Cu2ZnSnS4 [I-4] by DFT-HSE06 → lattice constant a 5.447 Å, lattice constant c 10.87 Å, density 4.526 g/cm³, mean distance to the nearest neighbour 2.343 Å, shortest distance from Sn to its first shell of neighbours 2.416 Å, longest distance from Sn to its first shell of neighbours 2.416 Å [lab value: a = 5.425, c = 10.867 Å (powder X-ray diffraction), density = 4.6 g/cm³ (kesterite, X-ray density from cell and atomic weights, approximate)]